Calculations on cristobalite-type BAsO$_{4}$ in I$\bar{4}$ with GGA-PBE yield a volume of 12.1 Å³ per atom. When it is measured, the volume is 11.26 Å³/atom (diffraction).
With PBE0@PBE, we obtain for ordered AlAs$_{0.25}$Sb$_{0.75}$ in I$\bar{4}$2m a calculated band gap of 2.24 eV.
Calculations on beta-MgH$_{2}$ in Pa$\bar{3}$ with GGA-PBEsol yield an energy relative to the Pbcn structure of 19.83 meV/atom.
With PET-OMat-S (machine-learned potential), we obtain for CdZn$_{5}$S$_{3}$Se$_{3}$ in Cm (biaxially strained by +1.5% in the (100) plane) an energy relative to the unstrained cell of 3.573 meV/atom and a mean in-plane stress, positive in tension of 1.629 GPa.
With SCAN, we obtain for ordered Zr$_{0.4}$Ti$_{0.6}$N in C2/m a density of states within about 0.2 eV of the Fermi level of 0.402 states/eV per atom.
With SevenNet-0 (machine-learned potential), we obtain for ZrW$_{2}$TiSi$_{4}$ in Pmm2 (biaxially strained by -0.5% in the (100) plane) a volume of 15.7 Å³ per atom.
Calculations on Cd$_{3}$ZnSe$_{2}$Te$_{2}$ in P3m1 (-4.5% [0001] uniaxial strain) with Stillinger-Weber (force field) yield a volume of 28.6 Å³ per atom.
Calculations on Sc2InN3 in P-3m1 (+1.2% biaxial strain in the (0001) plane) with GGA-PBE (remark: without LO-TO splitting) yield a highest zone-center phonon of 590 cm⁻¹.
Calculations on SrTi2HfO6 in P4/mmm with GGA-PBEsol (remark: without LO-TO splitting) yield a highest zone-center phonon of 847 cm⁻¹.
With GGA-PBE, we obtain for a two-dimensional crystal of GeAsSe (+1% in-plane uniaxial strain perpendicular to the shortest lattice vector) a lattice constant a of 5.090 Å, a lattice constant b of 10.47 Å, a mean distance to the nearest neighbour of 2.425 Å, a height between the outermost atoms of 3.434 Å, a shortest distance from Ge to its first shell of neighbours of 2.389 Å and a longest distance from Ge to its first shell of neighbours of 2.509 Å.
With r²SCAN, we obtain for WS3 in P4/ncc (remark: doubtful: it includes the strain energy of another functional's geometry) a formation energy of -0.39 eV per atom.
Calculations on SbFeO$_{2}$F$_{2}$ in C2/c (at a pressure of 2 GPa) with GGA-PBEsol (remark: doubtful: the result may have an error that comes from the set-up or the analysis) yield a largest spin moment on one atom of 3.699 μB.
Calculations on CuCrS2 in R3m (+2% biaxial strain in the (0001) plane, other dimensions held) with LDA yield a magnetic moment of 0.75 μB per atom.
With LDA, we obtain for Ge$_{11}$Si in P3m1 a calculated smallest direct gap of 0.152 eV.
Calculations on VAlSe$_{3}$ in R32 with GGA-PBE yield a density of states within about 0.2 eV of the Fermi level of 0.530 states/eV per atom, a spin polarisation near the Fermi level of 99.24 % and a largest spin moment on one atom of 2.378 μB.
Calculations on ordered AlSe$_{0.75}$S$_{0.25}$ in P3m1 with LDA yield an electron effective mass of 0.53 electron masses.
With MACE-MPA-0 (machine-learned potential), we obtain for Mg$_{2}$TiZrO$_{6}$ in R3 (remark: without LO-TO splitting) a highest zone-center phonon of 666 cm⁻¹.
With r²SCAN, we obtain for W3Re in Immm a lattice constant a of 3.151 Å, a lattice constant b of 4.461 Å, a lattice constant c of 8.921 Å, a density of 19.54 g/cm³, a mean distance to the nearest neighbour of 2.718 Å and a shortest distance from W to its first shell of neighbours of 2.714 Å.
Calculations on spinel AgIn$_{5}$S$_{8}$ (biaxially strained by +2% in the (001) plane) with GGA-PBEsol yield an energy relative to the unstrained cell of 2.799 meV/atom and a mean in-plane stress, positive in tension of 1.036 GPa.
Calculations on SrGaSiH in P3m1 with r²SCAN yield a lowest optical phonon at the zone centre (negative if imaginary) of 126.5 cm⁻¹.
Calculations on spinel HgCr$_{2}$S$_{4}$ with LDA yield a density of states within about 0.4 eV of the Fermi level of 0.246 states/eV per atom, a spin polarisation near the Fermi level of 81.00 % and a largest spin moment on one atom of 2.926 μB. In the lab, it shows an ordered moment of 2.71 μB (for Cr, 4.2 K).
With GGA-PBEsol, we obtain for Ru4CoNiAl6 in Cmmm (+1% biaxial strain in the (001) plane) (remark: doubtful) a density of states within about 0.4 eV of the Fermi level of 0.532 states/eV per atom, a spin polarisation near the Fermi level of -8.65 % and a largest spin moment on one atom of 0.294 μB.
Calculations on GaAs (strained +1.5% in shear between [110] and [001]) with LDA yield an electron effective mass of 0.02 electron masses. Experimentally, unstrained GaAs (zincblende, F-43m) has an electron mass of 0.068 m_e.
With r²SCAN, we obtain for IrPb in P6/mmm a lattice constant a of 5.739 Å, a lattice constant c of 4.516 Å, a density of 15.44 g/cm³, a mean distance to the nearest neighbour of 2.812 Å and a shortest distance from Pb to another atom of 2.801 Å.
With WC, we obtain for ZrTi$_{5}$ in P$\bar{6}$m2 (at a pressure of 5 GPa) a volume of 17.0 Å³ per atom.
Calculations on ferroelectric orthorhombic ZrO$_{2}$ (biaxially strained by -1% in the (001) plane) with GGA-PBEsol (remark: doubtful) yield an electron effective mass of 1.20 electron masses.
With revPBE+SOC, we obtain for hcp La a density of states within about 0.2 eV of the Fermi level of 1.714 states/eV per atom and a mean Fermi velocity of 3.771 10⁵ m/s.
With PET-OMat-S (machine-learned potential), we obtain for LaB$_{3}$C$_{3}$ in R3m (remark: doubtful: it relaxed to a cell whose proportions differ from the given one's by over 8%) a lowest optical phonon at the zone centre (negative if imaginary) of -93.40 cm⁻¹.
With GGA-PBEsol, we obtain for Pb$_{6}$S$_{5}$Te in P3m1 an electron effective mass of 0.27 electron masses.
Calculations on CdSnSi2O7 in C2 with LDA yield an electron effective mass of 0.36 electron masses.
With GGA-PBE, we obtain for Al$_{4}$Sb$_{3}$Bi in P$\bar{4}$m2 an electron effective mass of 0.05 electron masses.
With SevenNet-l3i5 (machine-learned potential), we obtain for CoCuAl in F$\bar{4}$3m a volume of 14.2 Å³ per atom.